Computed values

formula & symmetry & system & functional & remark & result & experiment \\
\hline
Nb3CN2 & C2/m & -1.5% biaxial strain in the (001) plane & PET-OMAD-S (machine-learned potential) & - & strain energy per atom 7.888 meV/atom; average in-plane stress (σ$_{xx}$ + σ$_{yy}$)/2 (tensile > 0) -7.961 GPa & - \\
BeZn$_{3}$O$_{4}$ & I$\bar{4}$2m, #121 & - & WC & - & ΔE$_{f}$ -1.84 eV per atom & - \\
Li$_{2}$MnMo$_{3}$O$_{8}$ & P6$_{3}$mc, #186 & - & MACE-MPA-0 (machine-learned potential) & doubtful: it relaxed to a cell whose proportions differ from the given one's by over 8% & incompressibility 97 GPa & - \\
Ca$_{3}$SiO & Imma, #74 & - & GGA-PBEsol & - & volume per atom 20.3 Å³ per atom & Ca3SiO (Pnma): volume 20.98 Å³/atom (diffraction) \\
ordered ZnS$_{0.6}$Se$_{0.4}$ & R3m, #160 & -2% uniaxial strain along [1-100] & PET-MAD-S 1.6 (machine-learned potential) & - & volume per atom 20.6 Å³ per atom & - \\
barium hydride & P4$_{2}$/mnm, #136 & - & GGA-PBE & - & volume per atom 25.3 Å³ per atom & BaH2 (Pnma): volume 18.54 Å³/atom (diffraction) \\
Ga$_{2}$NP & R3m, #160 & -2.4% uniaxial strain along [0001] & GGA-PBEsol & - & computed band gap E$_{g}$ 0.00 eV & - \\
YAu$_{2}$Tl & Fm$\bar{3}$m, #225 & at 1 GPa & LDA & - & volume per atom 20.2 Å³ per atom & - \\
ZrNbF$_{6}$ & Fm$\bar{3}$m, #225 & - & PBE+U & - & volume per atom 18.1 Å³ per atom & - \\
LaBiAl2O6 & R32 & +1.12% shear strain between [1-100] and [0001] & GGA-PBEsol & doubtful: the cells may differ in a second way, such as a distortion that only some of them made, so their differences needn't come from the stated change & conduction-band effective mass 0.35 m_e & - \\
HfTaSi$_{2}$ & R$\bar{3}$m, #166 & - & PET-OMat-S (machine-learned potential) & - & single-crystal elastic constant C44 106.9 GPa; Voigt-Reuss-Hill Poisson ratio ν$_{VRH}$ 0.363; longitudinal sound velocity v$_{l}$ (polycrystalline) 4.577 km s⁻¹; v$_{t}$ (polycrystal) 2.124 km s⁻¹; θ$_{D}$ from elastic constants 271.6 K & - \\
orthorhombic Ca2Si & Pnma & -3% uniaxial strain along [010] & GGA-PBEsol & - & unit cell dimension a 7.553 Å; lattice parameter b 4.646 Å; c 9.034 Å; mass per unit volume 2.268 g/cm3; nearest-neighbor distance averaged over all atoms 3.005 Å; minimum first-shell distance around Ca 2.937 Å & Ca2Si (Pnma): a = 7.691, b = 4.817, c = 9.048 Å (powder, diffraction, on the paper's own axes); unstrained Ca2Si (PbCl2 type, Pnma): density 2.17 g/cm³ \\
HfVO$_{4}$ & I$\bar{4}$m2, #119 & - & GGA-PBEsol & - & D(E) averaged from about 0.2 eV below to about 0.2 eV above E$_{F}$ 0.558 states/eV per atom; spin polarisation of the electronic states near the Fermi level 95.45 %; largest local magnetic moment (spin contribution) 0.987 μ_B & - \\
IrNi$_{5}$Cu$_{2}$Al$_{8}$ & Cmmm, #65 & +2% biaxial strain in the (001) plane & GGA-PBE & - & D(E) averaged from about 0.4 eV below to about 0.4 eV above E$_{F}$ 0.371 states/eV per atom & - \\
W2Se3S & - & sheet, +2% biaxial strain in its plane & GGA-PBE & - & strain energy per atom 10.97 meV/atom; average in-plane stress (tensile positive) 2.768 N/m & - \\
HfZrN2 & P-6m2 & -0.8% biaxial strain in the (0001) plane & LDA & - & volume per atom 11.2 Å³ per atom & - \\
Y3ScO6 & Cmc21 & - & MACE-MPA-0 (machine-learned potential) & - & ΔE$_{f}$ -3.64 eV per atom & - \\
La$_{3}$YV$_{4}$O$_{16}$ & C222, #21 & - & PBE+U & - & largest local magnetic moment (spin contribution) 0.000 μ_B & - \\
CuSe2 & Pa-3 & - & GGA-PBEsol & - & volume per atom 18.4 Å³ per atom & CuSe2 (Pnnm): volume 19.43 Å³/atom (diffraction) \\
Mg$_{3}$Al$_{2}$N$_{4}$ & C2/c, #15 & - & LDA & - & conduction-band effective mass 0.27 m_e & - \\
In$_{2}$AlSb$_{2}$As & P3m1, #156 & - & PET-OMat-S (machine-learned potential) & - & incompressibility 44 GPa & - \\
MoSSe & - & nanosheet & HSE & doubtful & valence band maximum below the vacuum level 5.69 eV & - \\
Ruddlesden–Popper Sr$_{3}$Co$_{2}$O$_{5}$Cl$_{2}$ & - & +0.75% uniaxial strain along [110] & PBE+D3(BJ) & - & unit cell dimension a 3.853 Å; c 24.00 Å; mass per unit volume 4.957 g/cm3; nearest-neighbor distance averaged over all atoms 2.248 Å; minimum first-shell distance around Co 1.833 Å; largest Co–ligand distance in the first coordination shell 1.942 Å & unstrained Sr3Co2O5Cl2 (I4/mmm): a = 3.891, c = 23.875 Å (diffraction) \\
Pt$_{2}$ZnCoO$_{4}$ & P2/m, #10 & -3% biaxial strain in the (100) plane, other dimensions held & GGA-PBE & - & D(E) averaged from about 0.2 eV below to about 0.2 eV above E$_{F}$ 0.570 states/eV per atom; strain energy per atom 36.81 meV/atom; average in-plane stress (σ$_{xx}$ + σ$_{yy}$)/2 (tensile > 0) -18.95 GPa & - \\